Simulation summary

Crystal; Space group; Case; Method; Volume [Å³/atom]; observed
Al2Bi2Ga3Sb3; No. 160; -; PBEsol; 30.0; -
CdMgO3Zn; No. 8; -1.5% isotropic strain within the (001) plane; SevenNet-l3i5 (machine-learned potential); 13.6; -
NbO8TaY2; No. 5; [001] axis strained uniaxially by +0.75%; PBEsol; 12.1; -
S3SeSn2; No. 8; Cm ordering, 42% unlike pairs; LDA; 22.5; -
BrCl3Li4; No. 166; 8 GPa; PBE; 15.1; -
InN4Sc2Y; No. 123; -; MACE-MPA-0 (machine-learned potential); 12.8; -
AlGa4P5; No. 44; -1.2% isotropic strain within the (001) plane; PBE; 20.6; -
half-Heusler FeSbTa; No. 216; [110] axis strained uniaxially by +1.5%; CHGNet 0.3.0 (machine-learned potential); 18.0; -
AlMo6Si; No. 200; -; SevenNet-l3i5 (machine-learned potential); 15.1; -
wolframite-type MgO4W; No. 13; -0.8% isotropic strain within the (100) plane; PET-OMat-S+D3(BJ) (machine-learned potential); 11.1; unstrained MgO4W (P2/c): volume = 11.00 Å³/atom (diffraction)
Co2Fe3Pd5; No. 12; +0.8% isotropic strain within the (100) plane; EAM (force field); 13.4; -
ZrSi; Cmmm; -; LAK; 18.8; ZrSi (Cmcm): volume = 17.49 Å³/atom (diffraction)
CNTa4; No. 149; +1.6% isotropic strain within the (11-20) plane; PET-MAD-S 1.6 (machine-learned potential); 13.8; -
CuAu-ordered GaInSb2; -; [100] axis strained uniaxially by +0.8%; PET-OMat-S (machine-learned potential); 33.3; -
delta-MoN; No. 186; +1.6% isotropic strain within the (0001) plane; PBEsol; 10.1; unstrained MoN (P63mc): volume = 10.01 Å³/atom (diffraction)
InN5Sc4; No. 12; [100] axis strained uniaxially by -2%; PET-OMat-S (machine-learned potential); 11.7; -
GaLuO3; No. 156; -1.2% isotropic strain within the (0001) plane; RPBE+D3; 12.9; -
AlGeV6; No. 200; -; SevenNet-0 (machine-learned potential); 13.7; -
CGe2Si2Sn; No. 44; -; WC; 19.4; -
B2 AlNi; -; [110] axis strained uniaxially by +1%; PET-OMat-S (machine-learned potential); 12.1; unstrained AlNi (Pm-3m): volume = 11.96 Å³/atom (diffraction)
C2CaCdO6; No. 148; -; LDA+U; 11.3; -
Al2Mg3N4; No. 15; +1% isotropic strain within the (100) plane; SevenNet-0 (machine-learned potential); 11.2; -
BiHf2NaO6; No. 99; -; MACE-MPA-0+D3(BJ) (machine-learned potential); 14.1; -
TiSiC2; P63mc; +1% biaxial strain in the (0001) plane; PET-OMAD-S (machine-learned potential); 11.8; -
LaPd5; P6/mmm; -; vdW-DF-C09; 17.9; volume = 17.97 Å³/atom (diffraction)
TaMo; Cmmm; -; PBEsol; 16.4; -
AsGa4P2Sb; No. 25; -; PBE; 23.6; -
HfO4Si; No. 65; -; SCAN; 10.0; HfO4Si (I41/amd): volume = 10.73 Å³/atom (diffraction)
Mg4SSeTe2; No. 111; +1% isotropic strain within the (001) plane; SCAN; 28.7; -
Al2Fe3La5; No. 199; -; PBE; 23.3; -
Cs2S3; No. 36; -; r2SCAN+rVV10; 33.5; volume = 34.21 Å³/atom (diffraction)
CdMnTe2; No. 160; nonmagnetic calculation; PBEsol; 27.5; -